Simulation summary

When TaN₂F₄ (space group P-1) (-1.5% uniaxial strain along [001]) is calculated with rVV10, the density of states N(E) averaged over approximately EF ± 0.2 eV is 0.682 states/eV per atom.
When K₂PbSnBi₂ (space group P3m1) is calculated with PET-MAD-S 1.6 (machine-learned potential), the minimum optical phonon frequency ω_min at the Γ point (imaginary modes negative) is 29.57 1/cm.
We ran MS-B86bl on Pt₃Sb (space group P6₃/mmc) and found that its heat of formation is -0.1 eV per atom.
We ran rVV10 on Hf₂Zr₂Se₇Te (space group Pm) and found that its volume per atom is 27 Å³ per atom.
We ran mBEEF on Mn₂CoGa (space group F-43m) (+1.2% biaxial strain in the (001) plane) and found that its density of states N(E) averaged over approximately EF ± 0.2 eV is 0.351 states/eV per atom, its ⟨vF⟩ is 5.048 10⁵ m/s, its spin polarization near the Fermi level is 30.71 %, its maximum site-projected spin moment is 3.643 μB, its elastic strain energy is 1.354 meV atom⁻¹ and its half-trace of the in-plane stress tensor (compression negative) is 0.707 GPa.
When Sr₂ScWS₃O₃ (space group Cm) is calculated with PBEsol (remark: without LO-TO splitting), the top zone-centre optical mode is 741 1/cm.
When VGa (space group Cmmm) is calculated with LDA, the volume per atom is 13 Å³ per atom.
When CdAl₂O₄ (space group P-42m) is calculated with PBEsol, the static relative permittivity is 7.
When Ba₂CuZn (space group R3m) is calculated with rVV10+SOC, the density of states N(E) averaged over approximately EF ± 0.2 eV is 0.868 states/eV per atom.
We ran r2SCAN on HfGe₂ (space group Fddd) (on the lattice of TiGe2) and found that its theoretical VBM–CBM gap is 0.0 eV. Measurements on unstrained HfGe2 (Cmcm) find a band gap of 0 eV (a metal, no gap).
We ran HSE06 on LuNbSi (space group P4/nmm) and found that its density of states N(E) averaged over approximately EF ± 0.2 eV is 0.823 states/eV per atom.
We ran LDA on Ga₄AsBi₃ (space group R3m) and found that its heat of formation is 0.0 eV per atom.
When LuIn₂AuO₆ (space group P-1) is calculated with r²SCAN0+SOC, the theoretical minimum direct energy gap is 4.593 eV.
When AgAlS₂ (space group C2) is calculated with HSE06, the theoretical VBM–CBM gap is 2.6 eV. As measured, AgAlS2 (I-42d) has a band gap of 3.13 eV (single crystal, room-temperature gap).
We ran r²SCAN-L on Ir₄Ni (space group R-3m) and found that its density of states N(E) averaged over approximately EF ± 0.2 eV is 1.177 states/eV per atom.
We ran PBEsol on Fe2Mn2Al (space group R-3m) and found that its polycrystalline transverse sound velocity is 3.693 km s⁻¹ and its elastic-constant Debye temperature TD is 551.7 K.
We ran HISS on Pd₇Cd (space group Fm-3m) (+2.4% uniaxial strain along [110]) (remark: doubtful) and found that its volume per atom is 15 Å³ per atom.
We ran PBEsol on KH (space group P6₃/mmc) (remark: without LO-TO splitting) and found that its top zone-centre optical mode is 815 1/cm.
When Y₂NiZnSi₂ (space group Pmm2) (at 10 GPa) is calculated with HSE06, the theoretical VBM–CBM gap is 0.0 eV.
When Cd₂OTe (space group I-42d) (+3% biaxial strain in the (001) plane) is calculated with r2SCAN, the elastic strain energy is 4.352 meV atom⁻¹ and the half-trace of the in-plane stress tensor (compression negative) is 0.914 GPa.
When Rh2CuPb (space group Fm-3m) is calculated with PBEsol, the volume per atom is 15 Å³ per atom.
When CaMg₃H₄P₄ (space group P2) is calculated with PBEsol, the heat of formation is -0.4 eV per atom.
When Zr₄AuCu (space group I422) is calculated with PBEsol, the bulk modulus is 128 GPa.
We ran PET-MAD-S 1.6 (machine-learned potential) on Mg₆Pd₂Al (space group P-3m1) and found that its minimum optical phonon frequency ω_min at the Γ point (imaginary modes negative) is 60.31 1/cm.
We ran PBEsol+SOC on TaNbNi₄Al₆ (space group I4/mmm) and found that its density of states N(E) averaged over approximately EF ± 0.4 eV is 0.423 states/eV per atom.
When CsRbCaCl4 (space group I4mm) (+1.2% biaxial strain in the (001) plane) is calculated with HSE06+BSE, the binding energy Eb of the lowest-energy direct exciton is 1.091 eV, the excitation energy of the lowest-lying bright excitonic state is 5.276 eV and the index of refraction n at a wavelength of 589 nm accounting for electron-hole attraction is 1.741.
We ran r2SCAN on ordered In₀.₄Ga₀.₆As (space group I-4m2) and found that its heat of formation is -0.4 eV per atom.
When LiSr₂NSe (space group P4/mmm) is calculated with TPSS, the volume per atom is 22 Å³ per atom.
We ran r²SCAN+rVV10 on Cu₂GeSeTe₂ (space group Cmc2₁) and found that its density of states N(E) averaged over approximately EF ± 0.4 eV is 0.221 states/eV per atom.
We ran revTPSS on MgScIrNi (space group F-43m) (on the lattice of MgScIrRh) and found that its density of states N(E) averaged over approximately EF ± 0.2 eV is 0.402 states/eV per atom, its ⟨vF⟩ is 4.129 10⁵ m/s and its maximum site-projected spin moment is 0.000 μB.
When RbYIn2Cl6 (space group R3) is calculated with PBEsol, the unit-cell edge length a is 7.724 Å, the cell parameter along the c axis is 19.43 Å, the theoretical density is 3.060 g cm⁻³ and the nearest-neighbor distance averaged over all atoms is 2.772 Å.
We ran MACE-MPA-0 (machine-learned potential) on PbB2HfSe6 (space group R-3) (remark: without LO-TO splitting) and found that its top zone-centre optical mode is 560 1/cm.